{"formula": "rhombohedral As1 H1 Mg2", "sg": "R-3m", "case": "at 10 GPa", "xc": "DFT (PBEsol)", "average volume per atom [Å³/atom]": 13.8}
{"formula": "orthorhombic Fe9 Ni3 O16", "sg": "Pmm2", "xc": "PBE+U", "formation energy [eV/atom]": -1.56}
{"formula": "tetragonal zirconium monosulfide", "sg": "P4/nmm", "measured": "volume 19.88 Å³/atom (diffraction)", "xc": "DFT-LDA", "average volume per atom [Å³/atom]": 17.0}
{"formula": "Ga3Al3As2Sb4", "sg": "Cm", "xc": "HSE06@PBE", "calculated lowest direct band-gap energy E_dir [eV]": 1.002}
{"formula": "GeBiSbSe4", "case": "sheet", "xc": "DFT (PBE)", "electron affinity [eV]": 4.77}
{"formula": "NaAgH2O2", "sg": "P21212", "xc": "DFT (PBEsol)", "remark": "doubtful: the differences between the cells may be largely numerical noise or rounding", "hole effective mass (harmonic mean over directions) [m₀]": 1.496}
{"formula": "triclinic Al2 Ga1 In1 Sb4", "sg": "P1", "case": "Cm order with 46% unlike pairs", "xc": "DFT (PBEsol)", "cell parameter a [angstrom]": 4.409, "lattice constant b [angstrom]": 7.626, "cell length c [angstrom]": 7.657, "density [g/cc]": 4.961, "mean nearest-neighbour (NN) spacing [angstrom]": 2.672}
{"formula": "wurtzite GaP", "sg": "P63mc", "case": "+3% biaxial strain in the (0001) plane, other dimensions held", "measured": "GaP (wurtzite, P63mc): band gap 2.13 eV (nanostructure, 4 K)", "xc": "HSE06@PBE", "calculated VBM–CBM gap [eV]": 1.56}